Compound & Symmetry & System & Theory & Remark & Result & lab value \\
\hline
tetragonal Ca$_{2}$Ga$_{2}$Al$_{5}$ & P4/mmm & - & TM & - & D(E) averaged from about 0.4 eV below to about 0.4 eV above E$_{F}$ 0.331 states/eV per atom & - \\
monoclinic ordered Ba$_{1.5}$Sr$_{0.5}$SnO$_{4}$ & Cm & - & rigid-ion Morse (force field) & doubtful & compression modulus 102 GPa & - \\
Sr2Ti2As2OF2 & I4/mmm & - & PBEsol+DMFT & - & largest long-lived d-shell local moment in the paramagnetic state 0.287 Bohr magnetons; max. instantaneous d moment 1.487 Bohr magnetons & - \\
tetragonal ordered BaMg$_{0.5}$Zn$_{1.5}$Si$_{2}$ & P$\bar{4}$m2 & Ba-site La, 1-in-8 replacement & WC & doubtful: it includes the strain energy of another functional's geometry & ΔE$_{sub}$ -0.51 eV & - \\
rhombohedral chromium aluminum carbide (Cr$_{2}$AlC) & R3m & - & LDA & - & D(E) averaged from about 0.2 eV below to about 0.2 eV above E$_{F}$ 0.832 states/eV per atom; Fermi velocity averaged over the Fermi surface 2.549 10⁵ m/s & - \\
hexagonal CaSb & P6$_{3}$/mmc & (10$\bar{1}$0) surface, d$_{slab}$ = 12.3 Å & LDA & doubtful: the cells may differ in a second way, such as a distortion that only some of them made, so their differences needn't come from the stated change & surface energy γ 0.58 J m-2 & - \\
Pd3In & Pm-3m & Fe substituting for In, 1 in 8 & r2SCAN & - & a 3.982 Å; mean dopant-site bond length (CN = 12) 2.766 Å; per-atom volume change ΔV/V$_{0}$ -1.251 % & - \\
orthorhombic Ca$_{3}$FeN$_{3}$ & Cmcm & (110) surface, d$_{slab}$ = 12.8 Å & HSE06 & doubtful: it includes the strain energy of another functional's geometry & surface energy γ 1.60 J m-2 & - \\
RhAu2Bi4 & C2/m & neutral Au vacancy (next to 6 Bi and 2 Rh), 28-atom cell & optB88-vdW & - & D(E) averaged from about 0.4 eV below to about 0.4 eV above E$_{F}$ 0.502 states/eV per atom & - \\
MgCdZn2Te4 & P3m1 & (11-20) surface, 4.4 Å film & HISS & - & calculated band gap 3.70 eV & - \\
rhombohedral ordered Cd$_{0.2}$Zn$_{0.8}$S$_{0.4}$Te$_{0.6}$ & R3m & (11$\bar{2}$0) surface, d$_{slab}$ = 8.3 Å & PBEsol+D3(BJ) & - & ionization potential (IP) 5.49 eV & - \\
monoclinic ordered LiIn$_{2}$BiSe$_{0.5}$S$_{1.5}$ & C2 & - & r2SCAN & doubtful & D(E) averaged from about 0.4 eV below to about 0.4 eV above E$_{F}$ 0.095 states/eV per atom & - \\
cubic trinickel silicide (Ni$_{3}$Si) & Pm$\bar{3}$m & Si-site Mg, 1-in-8 replacement & HSE06 & doubtful: it includes the strain energy of another functional's geometry & ΔE$_{sub}$ 1.88 eV & - \\
monoclinic Sr$_{2}$InSbO$_{6}$ & C2/m & neutral O vacancy (4-fold site), 30-atom simulation cell & PBEsol & - & calculated widest band gap in the vicinity of the Fermi level 1.405 eV; calculated HOMO-LUMO energy gap ΔE$_{HL}$ 1.405 eV & undoped Sr2InSbO6 (P21/c): band gap 4.2 eV (powder, diffuse reflectance) \\
monoclinic HfWS$_{4}$ & P2$_{1}$ & (100) surface, d$_{slab}$ = 16.9 Å & r2SCAN & - & E$_{vac}$ − E$_{F}$ 4.91 eV & - \\
YGeBi & Cmcm & (001) surface, 6.2 Å film & HISS & doubtful & E$_{vac}$ − E$_{F}$ 4.26 eV & - \\
FeCoNiAl & F-43m & neutral Ni-on-Al antisite, 32-atom cell, from the pure elements & r2SCAN & - & formation energy E$_{f}$ 1.19 eV & - \\
monoclinic Sr$_{2}$ZnGa$_{2}$ & C2/m & - & r2SCAN & - & a 10.96 Å; unit cell dimension b 4.776 Å; lattice parameter c 11.33 Å & - \\
orthorhombic BaSc$_{2}$Te$_{4}$ & Cmcm & Sc-site Zr, 1-in-8 replacement & r2SCAN+rVV10 & - & ΔE$_{sub}$ 1.19 eV & - \\
trigonal Al$_{3}$B$_{3}$P$_{4}$As$_{2}$ & P3m1 & neutral B vacancy (next to 4 P), 48-atom cell, μ$_{i}$ = μ$_{i}$(pure element) & r2SCAN+D3(BJ) & doubtful & formation energy E$_{f}$ 2.34 eV & - \\
monoclinic CdSiPAs & Cc & - & HSE06 & - & formation energy per atom -0.24 eV atom⁻¹ & - \\
Cu8P & I4/mmm & (100) surface, 15.1 Å film & r2SCAN & - & surface energy γ 1.57 J m-2 & - \\
cubic Au$_{4}$In$_{7}$Bi & P$\bar{4}$3m & neutral In vacancy (site 3 of 3), 24-atom cell, μ$_{i}$ = μ$_{i}$(pure element) & SOGGA & - & formation energy E$_{f}$ 1.27 eV & - \\
AsTe$_{2}$ & - & thin (0001)-oriented layer, about 11 Å thick, with sulfur in place of the outermost tellurium & r2SCAN & - & E$_{vac}$ − E$_{F}$ 5.69 eV & - \\
LiLaAg$_{2}$P$_{2}$ & - & thin (10$\bar{1}$0)-oriented layer, approximately 15 Å thick, indexed in the ordered unit cell, with Au on the outermost Ag sites & PBEsol & - & electron affinity χ 3.39 eV & - \\
rhombohedral ordered Cd$_{0.2}$Hg$_{0.2}$Zn$_{0.6}$Te & R3m & - & BEEF-vdW & - & electron effective mass m* 0.04 m0 & - \\
orthorhombic NiCu$_{3}$ & Pmmn & (001) surface, d$_{slab}$ = 17.2 Å & r2SCAN & - & ⟨d$_{NN}$⟩ 2.471 Å; vertical distance between the film's topmost and bottommost nuclei 15.60 Å; closest atom–atom distance 2.426 Å & - \\
monoclinic cesium carbonate (Cs$_{2}$CO$_{3}$) & P2$_{1}$/c & O-site P (site 1 of 3), 1-in-12 replacement & DD-r2SCANH & doubtful & calculated widest band gap in the vicinity of the Fermi level 4.113 eV & - \\
orthorhombic ScCoSn$_{4}$ & Fmmm & neutral H in an interstitial position, 24-atom simulation cell & TPSS & - & D(E) averaged from about 0.4 eV below to about 0.4 eV above E$_{F}$ 0.511 states/eV per atom & - \\
trigonal Ca$_{3}$ScTi$_{2}$O$_{9}$ & P$\bar{3}$m1 & - & PBEsol & - & D(E) averaged from about 0.4 eV below to about 0.4 eV above E$_{F}$ 0.399 states/eV per atom; largest normal-mode wavenumber at the simulation cell's Brillouin-zone center 835.8 cm⁻¹ & - \\
orthorhombic NiZnAl$_{4}$ & Fddd & Al-site Fe, 1-in-16 replacement & r2SCAN & - & D(E) averaged from about 0.4 eV below to about 0.4 eV above E$_{F}$ 0.340 states/eV per atom; spin polarisation of the electronic states near the Fermi level -7.64 %; total spin moment m$_{s}$ of the cell 3.022 Bohr magnetons; largest local magnetic moment (spin contribution) 3.109 Bohr magnetons & - \\
tetragonal Zr$_{5}$Ru$_{4}$Ni & P4/mmm & - & r2SCAN & - & a 3.246 Å; lattice parameter c 16.25 Å; ρ$_{calc}$ 8.915 g/cm^3; ⟨d$_{NN}$⟩ 2.808 Å; closest atom–atom distance 2.784 Å & - \\